Computed values

1. Ti<sub>8</sub>PbGe<sub>3</sub> (space group Imm2): MACE-MPA-0 (machine-learned potential) transverse speed of sound in a polycrystal 3.072 km/s, elastic Debye temperature 401.1 K
2. CaPdF<sub>6</sub> (space group Fm-3m): r2SCAN+SOC (remark: doubtful) hole mass (harmonic mean over directions) 5.246 m_e
3. ScAlWO6 (space group P-31c): BEEF-vdW energy of formation -2.80 eV per atom
4. CaAl<sub>2</sub>C<sub>2</sub> (space group P-3m1): PET-OMAD-S (machine-learned potential) lowest optical phonon at the zone centre (negative if imaginary) 198.1 cm⁻¹
5. SbTeCl (space group C2/m), constrained to the SbSeCl lattice: HSE03 calculated smallest direct gap 1.213 eV
6. Ba<sub>2</sub>YS<sub>3</sub> (space group P-3m1): PET-OMat-S (machine-learned potential) energy of formation -2.02 eV per atom
7. ordered Ba<sub>0.5</sub>Sr<sub>1.5</sub>AuO<sub>2</sub>I (space group Cm): r²SCAN calculated band gap 2.67 eV
8. MnSnS<sub>4</sub> (space group P2/m): r²SCAN density of states within about 0.2 eV of the Fermi level 0.044 states/eV per atom, spin polarisation near the Fermi level 35.57 %, largest spin moment on one atom 3.206 μB
9. Ra<sub>4</sub>TeSeF<sub>4</sub> (space group Cmmm): PET-MAD-S 1.6 (machine-learned potential) bulk modulus 29 GPa
10. Sc2SiTe (space group R3m): r²SCAN (remark: doubtful) resistivity from phonons at 300 K (in the basal plane) 36.45 μΩ cm, resistivity from phonons at 300 K (along c) 33.38 μΩ cm, electron-phonon coupling constant λ 0.124, electrons' mean free path at 300 K 17.44 nm
11. Heusler Co<sub>2</sub>FeSi: PBEsol+SOC net moment 1.33 μB per atom [experimental value: saturation moment per atom = 1.5 μB (Heusler L2_1, low temperature magnetometry)]
12. SrBiO<sub>3</sub> (space group R3): PBEsol static permittivity 18.6
13. Au<sub>5</sub>Ag (space group Cmmm): PET-OMAD-S (machine-learned potential) lowest optical phonon at the zone centre (negative if imaginary) 68.35 cm⁻¹
14. LiLa<sub>2</sub>NbO<sub>6</sub> (space group R3): HSE06 calculated smallest direct gap 5.236 eV
15. BaCa<sub>3</sub>Pd (space group Pm-3m): PBEsol (remark: doubtful) density of states within about 0.2 eV of the Fermi level 0.868 states/eV per atom
16. 8H-carborundum, (0001) biaxial strain, ε = +0.5%: r²SCAN energy relative to the unstrained cell 0.957 meV/atom, mean in-plane stress, positive in tension 3.056 GPa
17. Al<sub>7</sub>P<sub>2</sub>As<sub>3</sub>N<sub>2</sub> (space group R3m): PBEsol calculated band gap 0.00 eV
18. Cu<sub>3</sub>N (tricopper nitride) (space group P6<sub>3</sub>22): PBEsol lowest optical phonon at the zone centre (negative if imaginary) -48.09 cm⁻¹
19. FrRb<sub>2</sub>Ag<sub>3</sub>Bi<sub>2</sub> (space group R-3m): PBEsol calculated band gap 0.93 eV
20. TiNbZn2 (space group P4/mmm): HSE12 calculated band gap 0.00 eV
21. RbLiMg3O4 (space group Cm): r²SCAN mean electron mass 0.39 electron masses
22. half-Heusler TiIrAs (space group F-43m): LDA volume 16.5 Å³ per atom
23. K<sub>2</sub>CoO<sub>2</sub>F (space group P-3m1): PBEsol (remark: doubtful) mean electron mass 3.80 electron masses
24. NbRh<sub>2</sub>Al<sub>3</sub> (space group P4/mmm): r²SCAN density of states within about 0.2 eV of the Fermi level 0.364 states/eV per atom
25. La<sub>3</sub>InO (space group P4/mmm): LAK (remark: doubtful: it relaxed to a cell whose proportions differ from the given one's by over 8%) density of states within about 0.2 eV of the Fermi level 0.907 states/eV per atom
26. Sn<sub>3</sub>PbCl<sub>4</sub>I<sub>4</sub> (space group P1): LDA energy of formation -1.03 eV per atom
27. ScAlTa<sub>2</sub>O<sub>8</sub> (space group Imm2): PBEsol hole mass (harmonic mean over directions) 2.059 m_e, shear modulus (Hill average) 106.1 GPa, Young's modulus (Hill average) 273.7 GPa, Poisson's ratio (Hill average) 0.289, longitudinal speed of sound in a polycrystal 7.132 km/s
28. Ga (elemental gallium) (space group R-3m), at p = 1 GPa: PBEsol volume 21.6 Å³ per atom [experimental value: Ga (Cmcm) at ambient pressure: volume = 18.63 Å³/atom (220 K, diffraction)]
29. In<sub>2</sub>Te<sub>5</sub> (diindium pentatelluride) (space group I4/m): PBEsol hole mass (harmonic mean over directions) 0.286 m_e, shear modulus (Hill average) 15.26 GPa, Young's modulus (Hill average) 36.37 GPa, elastic constant C11 42.33 GPa, elastic constant C12 3.49 GPa, elastic constant C13 8.44 GPa
30. BaCaCdO<sub>3</sub> (space group Cmcm): r²SCAN (remark: without LO-TO splitting) top optical phonon 573 cm⁻¹
31. Y<sub>2</sub>RuSi (space group Amm2): rev-vdW-DF2 volume 21.6 Å³ per atom
32. Ge<sub>3</sub>Se<sub>4</sub>O<sub>2</sub> (space group P1): DD-r2SCANH calculated smallest direct gap 2.781 eV